First-principles data

Q: What does our DFT code (PBE, five facets) give for ZrCo (B$_{2}$) evaluated at 1 on the Co-richness scale?
A: The average surface energy γ$_{avg}$ is 1.60 J/m², the percentage of dominant facets is 72.2 % and the avg. surface stress is 3.20 N/m.

Task: estimate the r2SCAN+rVV10 result for Hf$_{2}$Hg (I4/mmm).
Answer: total magnetic moment per atom 0.00 μB/atom

Q: What does DFT-r2SCAN give for ErYRu$_{2}$ (Fm$\bar{3}$m) (remark: 4f moments left out)?
A: The total magnetic moment per atom is 0.00 μB/atom.

Task: estimate the DFT code (PBE) result for Ir$_{3}$Au/Os(0001) under −1.5% strain at 150 °C and 10000 Pa (remark: counted from water less hydrogen).
Answer: O adsorbate energy 0.77 eV

Q: What does diode avalanche simulation with ionisation coefficients from HSE06-matched PBE bands and PBE phonons give for 0.5-µm-thick AlGaAs$_{2}$ doped at 5×10¹⁶ cm⁻³?
A: The breakdown voltage is 20.1 V.

Task: estimate the DFT-PBE result for the (10$\bar{1}$0) YOs$_{3}$B$_{2}$ surface (P6/mmm).
Answer: surface energy per unit area 2.37 J/m²

Task: estimate the r2SCAN+rVV10 result for LaCu2GaSe4 (I-42m).
Answer: formation energy per atom -0.96 eV/atom

Q: What does DFT-PBEsol give for H/SH-functionalized Si(111) (H:SH = 2:1, ε = +2.5%)?
A: The energy of grafting is -0.143 eV per site.

Task: estimate the DFT-r2SCAN result for RbLiTl$_{2}$O$_{4}$ (R3m).
Answer: theoretical E$_{g}$ 0.56 eV

Q: What does our DFT code (PBEsol) give for Al2O3: α-Al2O3 with 1 Al, 1 F and 2 N added, and 3 O removed, in charge state +2, structure 3cfcc1?
A: The E$_{rel}$ (start = 0) is -0.29 eV.

Task: estimate the r2SCAN+rVV10 result for CsOs2B2 (I4/mmm).
Answer: V/N 20.6 Å3/atom

Task: estimate the VASP (PBE) result for Ge(111) with 1/3 ML each of As, CF$_{3}$ and CN.
Answer: energy of grafting 0.257 eV per site and ionisation potential 6.78 eV

Q: What does HSE06+D3 give for chalcopyrite CuGaSe2 (I-42d)?
A: The V/N is 21.2 Å3/atom.
In experiments on it, the volume is 21.76 Å³/atom (293 K, diffraction).

Task: estimate the DFT-r2SCAN result for ErTa$_{3}$S$_{6}$ (P6$_{3}$22).
Answer: V/N 19.7 Å3/atom

Q: What does our DFT code (PBEsol) give for AlN: AlN with 2 Ge added, and 2 Al and 1 N removed, in charge state +1, structure dce420?
A: The E$_{rel}$ (start = 0) is -1.07 eV.

Task: estimate the DFT-r2SCAN result for LaYSiI (P3m1).
Answer: total magnetic moment per atom 0.00 μB/atom

Q: What does VASP (PBEsol) give for WS2 with 10% MoS2, doped with 10^20.55 cm⁻³ Nb, grown at 800 °C with anion share 1 and 10^−2 bar of hydrogen, annealed at 500 °C (remark: hydrogen from H2 or its compound with the anion, whichever gives it the lower chemical potential)?
A: The log₁₀(p/cm⁻³) is 20.55, the log₁₀(solubility/cm⁻³) is 20.67 and the supersaturation Δμ is -0.0759 eV.

Task: estimate the HSE06 defect energies in mass action result for niobium-doped WSe$_{2}$ with a dopant concentration of 10^20.51 cm⁻³, grown at 1100 °C and anion share 0.55 (remark: an upper limit).
Answer: log10 of the compensating charge density in cm⁻³ 12

Task: estimate the DFT-r2SCAN result for H$_{\mathrm{i}}$ in Mg$_{2}$Zr (P4/nmm).
Answer: E$_{bind}$ (single H interstitial) 0.68 eV, excess volume of the cell with one added H atom over the pristine cell 0.3 Å³ and net cell magnetic moment change ΔM for one added H atom 0.00 μ_B

Q: What does DFT-PBE give for diamond cubic elemental tin?
A: The V/N is 36.8 Å3/atom.
As measured, Sn (Fd-3m) has a volume of 34.19 Å³/atom (diffraction).

Task: estimate the r2SCAN+rVV10 result for BaOsO$_{5}$ (P4).
Answer: V/N 15.2 Å3/atom

Q: What does r2SCAN+rVV10 give for CaAgSb (P4/nmm)?
A: The calculated density is 5.97 g/cm³, the energy relative to the most stable decomposition products is 28 meV atom⁻¹, the atomisation energy per atom is 3.50 eV/atom and the N(E$_{F}$) is 0.05 per eV per atom.

Q: What does DFT-r2SCAN give for Zr$_{2}$Cu$_{3}$Al$_{10}$ (P4/mmm)?
A: The V/N is 15.8 Å3/atom.

Task: estimate the DFT-r2SCAN result for Si: the Si(001) surface with 1 Ge, 4 O and 1 H added, and 1 Si removed, structure 9bde16.
Answer: E$_{rel}$ (start = 0) -1.31 eV

Task: estimate the r2SCAN+rVV10 result for the (0001) CsCaAs surface (P6$_{3}$/mmc) (remark: may be polar).
Answer: surface energy per unit area 0.43 J/m²

Task: estimate the DFT-r2SCAN result for La2PtGe (Amm2).
Answer: total magnetic moment per atom 0.00 μB/atom

Q: What does our DFT code (PBE-D3) give for SiMe(tBu)(NMe2)2, 200 °C?
A: The energy at the saddle point on the oxide surface is 0.44 eV, the reaction energy ΔE on oxide is -0.80 eV and the common logarithm of the selectivity for the oxide surface is 8.67.

Task: estimate the r2SCAN+rVV10 result for Tl$_{2}$SiP$_{2}$ (Ibam).
Answer: theoretical E$_{g}$ 0.00 eV

Q: What does DFT-HSE06 give for CsInF$_{4}$ (Cmcm)?
A: The theoretical E$_{g}$ is 6.78 eV.

Q: What does DFT-PBE give for the (021) Li$_{2}$La$_{2}$Ge$_{3}$ surface (Cmcm)?
A: The surface energy per unit area is 0.97 J/m².

Task: estimate the VASP (PBEsol with hybrid band edges) result for 4H-SiC, doped with 10^20.4 cm⁻³ Al, grown at 2000 °C with anion share 0.5 and 10^−1 bar of hydrogen, annealed at 1200 °C (remark: hydrogen from H2 or its compound with the anion, whichever gives it the lower chemical potential).
Answer: log₁₀(p/cm⁻³) 17.53, acceptor ionisation energy 0.354 eV and supersaturation Δμ 0.274 eV

Task: estimate the DFT-r2SCAN result for ThS (Fm-3m).
Answer: total magnetic moment per atom 0.00 μB/atom